First-principles data

crystal, space group, system, functional, remark, result, measured
L10 CoNi, P4/mmm, -, LDA, -, density of states within about 0.2 eV of the Fermi energy 1.183 states/eV per atom; mean Fermi velocity ⟨vF⟩ 3.057 10⁵ m/s; spin polarization near the Fermi level -72.88 %; maximum local spin moment 1.594 μ_B, "CoNi (alloy, Fm-3m): ordered moment = 1.8 μB (for Co, neutron diffuse scattering)"
RbBrCl2, No. 166, -, DD-r²SCANH, -, calculated widest band gap in the vicinity of the Fermi level 5.086 eV; calculated highest occupied to lowest unoccupied eigenvalue gap 5.086 eV, -
In7GaSe6S2, No. 1, "neutral interstitial Ga (Ga_{i}), 32-atom supercell, referenced to the pure elements", r²SCAN+D3(BJ), doubtful, formation enthalpy 1.70 eV, -
HfTiGe4, No. 12, "Ta substitutional on Ti (TaTi), on 1 of 6 sublattice sites", r2SCAN, -, substitution energy E_sub 0.27 eV, -